We ran PET-OMat-S (machine-learned potential) on a neutral Ge vacancy (site 2 of 6) in Ge3C in P3m1 (32-atom cell, Ge-rich) and found that its defect formation enthalpy ΔH$_f$ is 0.14 eV.

We ran MACE-MPA-0 (machine-learned potential) on InScZnO4 in R3m and found that its lowest ω$_{opt}$(Γ) (< 0 if imaginary) is 77.66 cm⁻¹.

We ran rVV10 on a two-dimensional structure of ordered GeS$_{0.5}$Se$_{0.5}$ in P2$_1$/m, No. 11 (4 layers) and found that its nearest-neighbor distance averaged over all atoms is 2.515 Å, its separation of the outermost nuclei along the surface normal is 19.31 Å and its avg. interlayer spacing is 5.536 Å.

We ran LDA on the (110) facet of tantalum tetratelluride in P4/mcc, No. 124 (18.4 Å film) (remark: doubtful: it includes the strain energy of another functional's geometry) and found that its specific surface energy is 0.43 J m⁻².

When substitutional Sn on the Sb site ($\mathrm{Sn_{Sb}}$) (next to 1 Ga and 3 In) in ordered In$_{0.5}$Ga$_{0.5}$Sb in P3m1, No. 156 (25% Sn) is calculated with PBE, the lattice parameter a is 4.476 Å, the lattice constant c is 7.648 Å, the avg. dopant–NN distance (4 neighbors) is 2.836 Å and the relative change in mean atomic volume is -0.265 %.

In the lab, NbC (Fm-3m) shows a volume of 11.16 Å³/atom (diffraction). When cubic columbium carbide is calculated with PBE, the atomic volume is 11.2 Å3/atom.

When ordered HgSe$_{0.25}$Te$_{0.75}$ in Fmm2, No. 42 is calculated with Stillinger-Weber (force field), the atomic volume is 32.2 Å3/atom.

When ordered PbSi$_{1.5}$Ge$_{2.5}$ in Imm2, No. 44 is calculated with LDA, the atomic volume is 23.6 Å3/atom.

When the (100) facet of IrRe$_3$ in I4/mmm, No. 139 (7.7 Å film) is calculated with PBE, the electronic density of states near the Fermi level (within about 0.2 eV) is 1.008 states/eV per atom.

We ran r2SCAN on the (010) surface of AuCuSn8 in C222 (12.2 Å film) and found that its workfunction is 4.14 eV.

When the (010) facet of cerium monosilicide in Pnma, No. 62 (5.8 Å film) is calculated with PBEsol, the specific surface energy is 1.22 J m⁻².

We ran PBE+D3(BJ) on a two-dimensional structure of TaZr$_2$HfS$_8$ in P2, No. 3 (1 layer) and found that its electronic density of states near the Fermi level (within about 0.2 eV) is 0.346 states/eV per atom.

We ran PBEsol on substitutional W on the Na site ($\mathrm{W_{Na}}$) in Ga$_4$Na in I4/mmm, No. 139 (1 in 5) and found that its avg. dopant–NN distance (16 neighbors) is 3.377 Å and its relative change in mean atomic volume is 1.435 %.

We ran TPSS on MnPtMgO$_4$ in Imma, No. 74 and found that its max. atomic spin moment m$_s$ is 3.217 μB.

When CaSi4 in Fmmm is calculated with MACE-MPA-0 (machine-learned potential) (remark: doubtful), the formation energy from the elements is -0.08 eV per atom.

We ran PBEsol on neutral antisite Ga on the P sublattice ($\mathrm{Ga_{P}}$) (next to 2 Al, 1 Ga and 1 In) in ordered In$_{0.4}$Ga$_{0.4}$Al$_{0.2}$P in Cm, No. 8 (30-atom cell, from the pure elements) and found that its defect formation enthalpy ΔH$_f$ is 2.91 eV.